Computed values

compound  symmetry  case  method  remark  result  experiment
Ge3SiO8  Cmmm  N substituting for O (site 3 of 3), 1 in 16  vdW-DF-cx  doubtful: it includes the strain energy of another functional's geometry  substitution energy E_sub 3.83 eV  -
ordered Hf0.25Zr0.75Se2  P-3m1  atomically thin sheet, thickness of 2 layers  PBE+D3(BJ)  -  harmonic mean of the directional hole effective masses 0.176 m_e  -
Al3InB2P2As4  C2  -  GGA-PBE  doubtful  average electron effective mass 0.21 m_e  -
Hf2ZrTiSi4  Pm  V_Hf^× (site 1 of 2), 32-atom simulation cell  GGA-PBEsol  -  average DOS within approximately ±0.4 eV of the Fermi level 0.403 states/eV per atom  -
ordered Sn0.25Ge0.75Te  Cm  (010) slab, 8.4-Å-thick slab  HSE06  -  conduction band minimum below the vacuum level 3.92 eV  -
ordered GaAs0.5Sb0.5  P3m1  (11-20) slab, 6.3-Å-thick slab  GGA-PBE  -  calculated direct band gap 0.974 eV  bulk GaAs0.5Sb0.5 (alloy, F-43m): band gap 0.81 eV
VPtNi  Imm2  (010) slab, 3.7-Å-thick slab  GGA-PBE  -  workfunction 4.66 eV  -
Ta3V3B4  P2/m  v_Ta^× (12-fold site), 30-atom simulation cell  r²SCAN+SOC  -  average DOS within approximately ±0.4 eV of the Fermi level 0.427 states/eV per atom  -
TiO2  -  (110) film, about 12 Å thick, with Se for the outermost O  GGA-PBEsol  -  net spin moment 0.03 μ_B/atom  -
GdYSb2  R-3m  -  GGA-PBE  -  formation energy per atom -1.18 eV per atom  -
normal spinel Zn2SnO4  Fd-3m  N substituting for O, 12.5% N  r²SCAN  -  M_tot per cell 1 μB; maximum site-projected spin moment 0.449 μB  -
silicon diselenide (SiSe2)  Ibam  -  HSE06@PBE  -  calculated energy gap 2.36 eV  SiSe2 (phase not stated): band gap 2.4 eV
AgCu2Al3O6  C2/m  (100) slab, 19.4-Å-thick slab  GGA-PBEsol  -  specific surface energy 2.81 J m⁻²  -
HfZrPdPtSi2  Pmc21  (010) slab, 7.5-Å-thick slab  MACE-MPA-0 (machine-learned potential)  -  specific surface energy 1.94 J m⁻²  -
FeNiB2  P21/m  (010) surface, 6.0 Å film  GGA-PBEsol  doubtful  nearest-neighbor distance averaged over all atoms 1.913 Å; slab thickness between the outermost nuclei 4.436 Å; shortest interatomic contact 1.755 Å  -
HfTaSi2  R-3m  (11-20) slab, 5.5-Å-thick slab  GGA-PBE  -  workfunction 4.44 eV  -
GaAlNAs  P3m1  V_Ga^× (4-fold site), 32-atom simulation cell  GGA-PBE  -  average DOS within approximately ±0.4 eV of the Fermi level 0.135 states/eV per atom  -
L21 Co2FeAl  -  (110) slab, 4.0-Å-thick slab  GGA-PBEsol  -  nearest-neighbor distance averaged over all atoms 2.358 Å; slab thickness between the outermost nuclei 2.364 Å  -
Co3Pd  Imm2  -  GGA-PBEsol  -  average DOS within approximately ±0.2 eV of the Fermi level 0.895 states/eV per atom; mean magnitude of the group velocity on the Fermi surface 3.381 10⁵ m/s; spin polarization near the Fermi level -68.95 %; maximum site-projected spin moment 1.845 μB  -
PdPtGe  Cm  Pb substituting for Ge (next to 4 Pd and 5 Pt), 1 in 9  r²SCAN  doubtful: it includes the strain energy of another functional's geometry  substitution energy E_sub 1.73 eV  -
ordered Cd0.75Zn0.25Se  P3m1  (11-20) slab, 4.2-Å-thick slab  GGA-PBEsol  -  nearest-neighbor distance averaged over all atoms 2.490 Å; slab thickness between the outermost nuclei 2.670 Å; shortest interatomic contact 2.369 Å  -
CaPd2Ge2  I4/mmm  Pb substituting for Ge, 1 in 10  LDA  -  average DOS within approximately ±0.4 eV of the Fermi level 0.459 states/eV per atom  -
Hf2ZrSe5Te  -  atomically thin sheet  GGA-PBE  -  conduction band minimum below the vacuum level 4.95 eV  -
alpha-GeSe  Pnma  sheet, 2 layers  LDA  -  IP 4.78 eV  GeSe (orthorhombic layered, Pnma): ionisation energy 5.48 eV (XPS)